compound  symmetry  system  functional  remark  result  lab value
orthorhombic Ag2CuSb(0 1 0) surface  Pmn2_1  10.3 Å thick film  PBE+D4  doubtful: it includes the strain energy of another functional's geometry  surface energy per unit area 0.81 J/m²  -
D1a WNi4(0 0 1) surface  -  7.1 Å thick film  MEAM (force field)  -  surface energy per unit area 2.07 J/m²  -
HgZnS2  P3m1  (11-20) surface, 7.9 Å film  DFT (PBE)  -  conduction band minimum below the vacuum level 4.31 eV  -
InAlAsBi  R3m  (11-20) surface, 20.1 Å film  HSEsol  -  calculated lowest direct band-gap energy E_dir 0.593 eV  -
cubic CuSe2(0 0 1) surface  Pa-3  9.1 Å thick film  DFT (LDA)  doubtful: it includes the strain energy of another functional's geometry  surface energy per unit area 0.41 J/m²  -
cubic SrF2  Fm-3m  neutral Vac_Sr, calculated in a cell of 24 atoms  DFT (r2SCAN)  -  average displacement of first-nearest-neighbor atoms away from the defect site 0.158 angstrom; largest displacement of a host atom 0.158 angstrom  -
In2Al2P3As  Amm2  neutral As-on-Al antisite (next to 4 P), 32-atom cell  r2SCAN+D3(BJ)-ATM  -  calculated max. energy gap near EF 0.504 eV; calculated energy separation between the highest filled and lowest empty states 0.504 eV  -
orthorhombic ZrTi3Si4  Pmmm  -  DFT (PBE)  -  calculated VBM–CBM gap 0.00 eV  -
rhombohedral RhCo(11-20) surface  R-3m  7.9 Å thick film  AM05  -  vacuum work function 4.05 eV  -
orthorhombic ZrRuP  Pnma  -  DFT (LDA)  doubtful: it includes the strain energy of another functional's geometry  formation energy per atom -1.22 eV atom⁻¹  -
hexagonal ReB2(10-10) surface  -  7.5 Å thick film  DFT (PBEsol)  -  surface energy per unit area 3.56 J/m²  -
rhombohedral ScAlN2(11-20) surface  R3m  8.2 Å thick film  rSCAN  -  conduction band minimum below the vacuum level 2.17 eV  -
monoclinic VSn2S6  C2/m  nanosheet, 1 ML  PBE+D3(BJ)  -  formation energy per atom -0.50 eV atom⁻¹  -
rhombohedral AgAl  R-3m  -  DFT (PBE)  -  volume per atom 17.0 A^3/atom  volume = 17.18 Å³/atom (diffraction)
monoclinic WAsBr  Pm  -  PBE+D3(BJ)  -  density of electronic states g(E) within roughly 0.4 eV on either side of the Fermi level 0.424 states/eV per atom  -
rhombohedral Al2CTe(11-20) surface  R3m  7.3 Å thick film  DFT (PBEsol)  -  ionization energy 4.71 eV  -
L12 AgPt3(1 1 1) surface  Pm-3m  4.5 Å thick film  EAM (force field)  -  surface energy per unit area 1.85 J/m²  -
orthorhombic AuTe2I  Pmma  -  rVV10  -  density of electronic states g(E) within roughly 0.4 eV on either side of the Fermi level 0.197 states/eV per atom  -
monoclinic TaNbP2(0 1 0) surface  Pc  4.7 Å thick film  DFT (r2SCAN)  -  vacuum work function 4.63 eV  -
NbMoN2  P-6m2  -  DFT (PBEsol)  -  lattice parameter a 2.933 angstrom; c lattice constant 5.445 angstrom; ρ_calc 8.880 g/cm³; average distance from each atom to its closest neighbor 2.165 angstrom; minimum atomic pair distance r_min 2.157 angstrom  -
tetragonal Zr3CN2  I4/mmm  neutral Vac_N, calculated in a cell of 30 atoms  RPBE  -  density of electronic states g(E) within roughly 0.4 eV on either side of the Fermi level 0.264 states/eV per atom  -
trigonal Pt4Al2P3I3  P3m1  -  DFT (PBEsol)  -  volume per atom 20.5 A^3/atom  -
Sc5InN6  P-3m1  neutral In-on-Sc antisite (site 1 of 3), 36-atom cell  DFT (PBEsol)  -  average displacement of first-nearest-neighbor atoms away from the defect site 0.059 angstrom; largest displacement of a host atom 0.082 angstrom  -
BaMnGe  P4/nmm  -  rev-vdW-DF2  doubtful: this method may have relaxed the cell to another structure than the given one  density of electronic states g(E) within roughly 0.2 eV on either side of the Fermi level 0.840 states/eV per atom; DOS spin polarization near EF -34.28 %; maximum spin magnetic moment on a single atom 2.236 Bohr magnetons  ordered moment = 3.7 μB (for Mn, by neutron diffraction)
orthorhombic SnSi2CGe2  Imm2  -  PET-OMAD-S (machine-learned potential)  -  formation energy per atom 0.33 eV atom⁻¹  -
orthorhombic Ti2HfCN2  Immm  -  DFT (r2SCAN)  -  volume per atom 10.5 A^3/atom  -
orthorhombic Pt2GeSi(1 0 0) surface  Pmma  5.0 Å thick film  DFT (PBEsol)  -  density of electronic states g(E) within roughly 0.2 eV on either side of the Fermi level 0.167 states/eV per atom  -
trigonal Zn3S2Se  P3m1  neutral Vac_Se (site 2 of 2), 36-atom supercell, referenced to the pure elements  PET-MAD-S 1.6 (machine-learned potential)  -  E_form 3.84 eV  -
hexagonal BaPtSb  P-6m2  -  DFT (PBEsol)  -  lattice parameter a 4.535 angstrom; c lattice constant 4.893 angstrom  a = 4.535, c = 4.884 Å (ordered AlB2 type)
orthorhombic Ba2AlSb(0 1 0) surface  Amm2  10.5 Å thick film  PBE+D3  -  calculated VBM–CBM gap 0.00 eV  -
CuO  P42/mmc  (101) surface, 7.7 Å film  rev-vdW-DF2  -  density of electronic states g(E) within roughly 0.2 eV on either side of the Fermi level 0.693 states/eV per atom  -
trigonal CdHg2Te3  P3m1  Bi_Te (next to 1 Cd and 3 Hg), substituted fraction x = 1/12  DFT (PBE)  doubtful: it includes the strain energy of another functional's geometry  substitution energy E_sub 1.45 eV  -